| formula | space group | system | method | remark | cell volume per atom [Å³/atom] | measured |
|---|---|---|---|---|---|---|
| magnesium | Im-3m | - | PET-OMAD-S (machine-learned potential) | - | 22.4 | Mg (P63/mmc): volume = 23.79 Å³/atom (diffraction) |
| ordered In0.5Ga0.5Se0.5Te0.5 | Pbcm | - | PET-MAD-S 1.6 (machine-learned potential) | - | 28.7 | - |
| ZrTa2N3 | C2/m | +1.5% uniaxial strain along [001] | GGA-PBE | - | 11.2 | - |
| ordered W0.375Mo0.625N | P-3m1 | -2% uniaxial strain along [1-100] | r²SCAN | - | 10.0 | - |
| ordered HgSe0.25Te0.75 | I-42m | - | Stillinger-Weber (force field) | - | 32.2 | - |
| ordered Cd0.5Mg0.5BrI | Pmm2 | - | MACE-MPA-0+D3(BJ) (machine-learned potential) | - | 35.5 | - |
| 2H-niobium disulfide | - | at 2 GPa | GFN1-xTB (tight binding) | - | 15.8 | - |
| bcc aluminum | - | - | EAM (force field) | - | 16.9 | Al (Fm-3m): volume = 16.41 Å³/atom (diffraction) |
| Ta2NbCN2 | Pm | -1.5% biaxial strain in the (100) plane | GGA-PBE | - | 11.6 | - |
| ordered Cd0.5Hg0.5Se0.5Te0.5 | P3m1 | - | PET-OMat-S (machine-learned potential) | - | 33.4 | - |
| HfNi2 | I4/mmm | - | GGA-PBEsol | - | 13.7 | HfNi2 (Fd-3m): volume = 13.72 Å³/atom (diffraction) |
| In2Al2NAs3 | R3m | - | GGA-PBEsol | - | 22.0 | - |
| NbO2 | I41/amd | - | GGA-PBEsol | - | 11.6 | NbO2 (I41/a): volume = 11.72 Å³/atom (diffraction) |
| GeSi3O8 | P-4 | - | GGA-PBEsol | - | 15.3 | - |
| ordered Hf0.5Zr0.5NiAl | Amm2 | - | GGA-PBEsol | - | 15.4 | - |
| alpha-sodium aluminate | - | +0.5% uniaxial strain along [1-100] | GGA-PBEsol | - | 9.5 | - |
| Sn3Ge4Te7 | C2/m | - | PET-OMat-S (machine-learned potential) | - | 29.5 | - |
| ordered Zr0.75Ti0.25O2 | I-42m | -1% biaxial strain in the (110) plane | rigid-ion Morse (force field) | - | 11.1 | - |
| ordered SrHf0.5Ti0.5O3 | I4/m | - | MACE-MPA-0+D3(BJ) (machine-learned potential) | - | 12.8 | - |
| Ni2AuIn3 | Cmmm | +1% uniaxial strain along [010] | PET-OMat-S (machine-learned potential) | - | 19.4 | - |
| ordered In0.5Ga0.5O | Cmmm | - | GGA-PBE | - | 19.2 | - |
| Mn3O4 | I41/amd | - | SevenNet-0 (machine-learned potential) | not the ground state | 11.9 | volume = 11.21 Å³/atom (diffraction) |
| Pb2HfSnO6 | Pmm2 | +2.4% biaxial strain in the (001) plane | GGA-PBEsol | - | 14.3 | - |
| ruthenium dioxide | P42/mnm | at 4.5 GPa | GGA-PBEsol | - | 10.1 | RuO2 (P42/mnm) at ambient pressure: volume = 10.45 Å³/atom (diffraction) |